Calculated properties

- LuPb<sub>2</sub>TaO<sub>6</sub> (P4/mmm, No. 123): r2SCAN volume per atom 14 Å3/atom
- barium tin fluoride (BaSnF6) (R-3): r2SCAN volume per atom 15 Å3/atom
- Co<sub>2</sub>PtCu<sub>4</sub> (R3m, No. 160), -2.4% isotropic strain within the (0001) plane: EAM (force field) volume per atom 12 Å3/atom
- ZnGeN<sub>2</sub> (R3m, No. 160), at 10 GPa: vdW-DF-cx volume per atom 11 Å3/atom; vs lab value: ZnGeN2 (Pna21) at ambient pressure: volume = 11.40 Å³/atom (diffraction)
- GaAl2Sb2As (Imm2), +1% biaxial strain in the (001) plane: CHGNet 0.3.0 (machine-learned potential) volume per atom 28 Å3/atom
- CuCr<sub>2</sub>S<sub>2</sub>Te<sub>2</sub> (Cm, No. 8), -2.25% isotropic strain within the (100) plane: MACE-MPA-0 (machine-learned potential) volume per atom 20 Å3/atom
- Pt<sub>2</sub>Al<sub>3</sub> (P-3m1, No. 164), at 15 GPa: MEAM (force field) volume per atom 15 Å3/atom
- CsCl-type CoFe: PBEsol volume per atom 11 Å3/atom; vs lab value: volume = 11.66 Å³/atom (diffraction)
- AlTaS<sub>4</sub> (Cmmm, No. 65), uniaxially strained by +2% along [100]: MACE-MPA-0 (machine-learned potential) volume per atom 21 Å3/atom
- L12 TaCo<sub>3</sub>, -3% isotropic strain within the (111) plane: CHGNet 0.3.0 (machine-learned potential) volume per atom 12 Å3/atom; vs lab value: unstrained TaCo3 (Pm-3m): volume = 12.36 Å³/atom (diffraction)
- Ti<sub>2</sub>AlAs<sub>3</sub> (P-6m2, No. 187): PET-OMat-S (machine-learned potential) volume per atom 18 Å3/atom
- L12 Pt<sub>3</sub>Mn (Pm-3m, No. 221): PBE volume per atom 15 Å3/atom; vs lab value: volume = 14.83 Å³/atom (diffraction)
- MgZnSe2 (Imma): LDA volume per atom 19 Å3/atom
- Si<sub>4</sub>GeC<sub>3</sub> (P-43m, No. 215), +1% isotropic strain within the (001) plane: CHGNet 0.3.0 (machine-learned potential) volume per atom 13 Å3/atom
- In<sub>2</sub>Ga<sub>2</sub>PSbAs<sub>2</sub> (C2, No. 5): PBE+D3 volume per atom 27 Å3/atom
- W<sub>4</sub>Mo (C2/m, No. 12), +1.6% isotropic strain within the (100) plane: PET-OMat-S (machine-learned potential) volume per atom 16 Å3/atom
- HfZrO<sub>4</sub> (P-4m2, No. 115), -2.25% isotropic strain within the (001) plane: PBEsol volume per atom 11 Å3/atom
- Co8Ge5Si3 (R3), at 6 GPa: LAK volume per atom 11 Å3/atom
- CuInSnO<sub>4</sub> (Pmc2<sub>1</sub>, No. 26): r2SCAN volume per atom 13 Å3/atom
- MoN (F-43m, No. 216): SevenNet-l3i5 (machine-learned potential) volume per atom 13 Å3/atom; vs lab value: MoN (P63mc): volume = 10.01 Å³/atom (diffraction)
- TaVO<sub>5</sub> (Pmc2<sub>1</sub>, No. 26): PBE volume per atom 16 Å3/atom; vs lab value: TaVO5 (Pnma): volume = 16.19 Å³/atom (diffraction)
- GeSi<sub>5</sub>C<sub>5</sub>Sn (Pm, No. 6), -2% isotropic strain within the (001) plane: PBE+D3(BJ) volume per atom 12 Å3/atom
- CdZnGeO<sub>4</sub> (Imma, No. 74): PBEsol volume per atom 12 Å3/atom
- hcp Nb: PBE volume per atom 19 Å3/atom; vs lab value: Nb (Im-3m): volume = 18.56 Å³/atom (diffraction)
- WMoSe4 (P-6m2), -0.75% biaxial strain in the (0001) plane: PET-OMat-S+D3(BJ) (machine-learned potential) volume per atom 20 Å3/atom
- IrCuAl<sub>6</sub> (P-6m2, No. 187), at 3 GPa: PBE volume per atom 15 Å3/atom
- HfOS (P2<sub>1</sub>3, No. 198): LDA volume per atom 15 Å3/atom
- WSTe (P-6m2): PBE+D3(BJ) volume per atom 20 Å3/atom
- Hf<sub>5</sub>SiN<sub>8</sub> (F-43m, No. 216): PBE volume per atom 12 Å3/atom
- huntite-type GdGa<sub>3</sub>B<sub>4</sub>O<sub>12</sub>: MACE-MPA-0 (machine-learned potential) volume per atom 10 Å3/atom
- VCoSi (F-43m, No. 216), +3% isotropic strain within the (001) plane: LDA volume per atom 13 Å3/atom; vs lab value: unstrained VCoSi (Pnma): volume = 12.23 Å³/atom (293 K, diffraction)
- MgZn<sub>3</sub>O<sub>4</sub> (P3m1, No. 156), -2% isotropic strain within the (0001) plane: PBEsol volume per atom 12 Å3/atom